Formula  Space group  Case  Method  Remark  Ionization energy [eV]  experimental value
BeZnSnGeP4  I-4  (100) surface, 8.1 Å film  GGA-PBEsol  -  4.98  -
rutile (titanium(IV) oxide)  -  (110) slab, 6.5 Å thick  r²SCAN  -  7.82  ionisation energy = 8.2 eV ((110) face)
zinc-blende cadmium monosulfide  F-43m  (110) slab, 6.3 Å thick  GGA-PBEsol  -  5.95  CdS (phase not stated): ionisation energy = 6.7 eV (single crystal, (110) face, 1x1 surface)
K3BrI2  P-3m1  (10-10) slab, 17.2 Å thick  GGA-PBE  -  4.65  -
KCNS  Pbcm  (010) slab, 13.1 Å thick  r2SCAN+rVV10  -  6.21  -
RbAgHfTe3  P2_1/m  (010) slab, 4.2 Å thick  LDA  -  5.32  -
Cd2HgSTe2  Imm2  (010) surface, 6.7 Å film  r²SCAN  -  5.38  -
CdZnS2  P3m1  (11-20) slab, 7.9 Å thick  RPBE  -  6.10  -
AgCuAs2S2  Pmn2_1  (100) slab, 3.9 Å thick  GGA-PBE  -  5.11  -
Sn2Ge4Se3Te3  Cm  (010) surface, 18.8 Å film  r²SCAN  -  4.50  -
KScBr4  Cmmm  (010) slab, 10.6 Å thick  HSE06  -  7.64  -
InGaSeTe  R3m  two-dimensional structure, thickness of 2 layers  PBE+D3(BJ)  doubtful  5.59  -